First-principles data

CdCrF5 (C2/c) / r²SCAN+U / largest atomic moment: 2.38 μB / magnetisation: 0.00 T / lead of parallel spins over the best other order: -2 meV per magnetic atom
MoClF2 (#141), element: Mo / r²SCAN+U+V / mean U by linear response in r2SCAN: 4.02 eV / mean V to the ligands by linear response in r2SCAN: 1.07 eV
Ba2Ti2Fe2As4O (#139) / r2SCAN meta-GGA / volume: 20.7 Å³ per atom [measured: volume 20.16 Å³/atom (298 K, diffraction)]
BaMgThO4 (#36) / r2SCAN meta-GGA / density: 6.62 g/cm³ / cohesive energy: 6.23 eV/atom
TiNbMoAl (#216) / DFT (PBE) / net moment: 0.00 μB per atom
CaGeOsO5 (#15) / DFT (PBEsol) / net moment: 0.00 μB per atom
ferruccite (NaBF4) (Cmcm) / r2SCAN meta-GGA / shear modulus: 14.3 GPa / Young's modulus: 37 GPa
sodium ferrate (#63) / r²SCAN+U (remark: the crystal is unstable) / energy to give off O2: -1.28 eV per molecule
cesium zirconate (#63) / r²SCAN0 / energy of formation: -2.67 eV per atom
Ta2Ni9Zn (#123) / r2SCAN meta-GGA / volume: 11.7 Å³ per atom
K3CuS2 (#72) / HSEsol / energy of formation: -0.96 eV per atom
TiAl2 (#123) / r2SCAN meta-GGA / energy of formation: -0.43 eV per atom
cubic perovskite lead metagermanate / DFT (PBE) / energy of formation: -1.27 eV per atom
CuFeCr4Se8 (F-43m) / r2SCAN meta-GGA / largest atomic moment: 3.52 μB / magnetisation: 0.29 T / lead of parallel spins over the best other order: -79 meV per magnetic atom
RaCaSn (Pnma) / r2SCAN meta-GGA / density: 5.32 g/cm³ / energy above competing phases: -47 meV/atom / cohesive energy: 3.01 eV/atom
trirutile LiNiFeF6 (#102), element: Li / r²SCAN+U / computed band gap with all the Li removed: 1.37 eV
YTiSi (#129) / r²SCAN+D4 / density: 4.44 g/cm³ / energy above competing phases: -30 meV/atom / states at Fermi level: 0.40 per eV per atom
PdPt2I6 (#2), start: r²SCAN / G0W0@r²SCAN / least direct gap by G0W0 from r2SCAN: 1.55 eV / excess of the least direct gap over the band gap by G0W0 from r2SCAN: 0.15 eV
rubidium lead trichloride (#62) / r²SCAN+rVV10 / volume: 29.7 Å³ per atom
Cu3MgCoO6 (#5) / r2SCAN meta-GGA / energy of formation: -1.16 eV per atom
Cd3Mn2Te5 (I-4m2) / r²SCAN+rVV10 / largest atomic moment: 4.34 μB / magnetisation: 0.00 T / lead of parallel spins over the best other order: -58 meV per magnetic atom
Ba2Pd4Ag3In3 (Pmm2) / r2SCAN meta-GGA / energy of formation: -0.47 eV per atom
ThCuGa (#109) / r2SCAN meta-GGA / bulk modulus: 101 GPa
Zn2TlSb2 (#139) / r2SCAN meta-GGA / energy of formation: -0.04 eV per atom
UFe2P2 (#139) / DFT (PBE) / largest atomic moment: 1.34 μB / magnetisation: 0.00 T / size of the spin polarisation at Fermi level: 0.0 % / lead of parallel spins over the best other order: -27 meV per magnetic atom
gadolinium oxyhydroxide (#29) / r2SCAN meta-GGA / volume: 11.3 Å³ per atom
TlSbSe2 (R-3m) / r2SCAN meta-GGA / bulk modulus: 42 GPa
NiAs-type CoS (P63/mmc) / r2SCAN meta-GGA (remark: the magnetic order is undecided) / largest atomic moment: 1.64 μB / magnetisation: 0.00 T / size of the spin polarisation at Fermi level: 0.0 %
LiBaVO4 (#9) / r²SCAN+rVV10 / computed least direct gap: 4.40 eV
Li2HgO2 (#139) / r2SCAN meta-GGA / volume: 14.0 Å³ per atom
ScZnPO (#166) / HSE06 hybrid DFT / computed least direct gap: 1.64 eV
Ti2CuBe3 (R-3m) / DFT (PBEsol) / net moment: 0.35 μB per atom [measured: TiBe1.5Cu0.5 (alloy, Fd-3m): saturation moment per atom 0.08 μB (from spontaneous magnetization)]